The (131) face of Ge2NiSr (space group Cmcm, no. 63) (NSP calculation) was studied in DFT (r2SCAN), where its surface energy equals 0.86 J/m2. Within r2SCAN+rVV10, the (0001) surface of Bi2InSe4 (space group R-3m) is found to have a surface energy of 0.16 J/m2. zinc-blende magnesium sulphide was studied in r2SCAN+rVV10, where its bulk modulus equals 61 GPa. Experiment gives MgS (Fm-3m) a bulk modulus of 78.9 GPa (powder, high-pressure equation of state). Ta2PdS6 (space group C2/m) was studied in vdW-DF3-opt2, where its density equals 6.35 g/cm³, its energy above competing phases equals -22 meV/atom and its states at Fermi level equals 0.14 per eV per atom.